Computed values

crystal, symmetry, system, functional, atomic volume [Å^3/atom], experiment
K3B2Nb3O12, P31m, +1.6% biaxial strain in the (0001) plane, SevenNet-l3i5 (machine-learned potential), 14.1, unstrained K3B2Nb3O12 (P31m): volume 13.16 Å³/atom (diffraction)
V4BAsP, P-62m, -, DFT (PBE), 12.7, -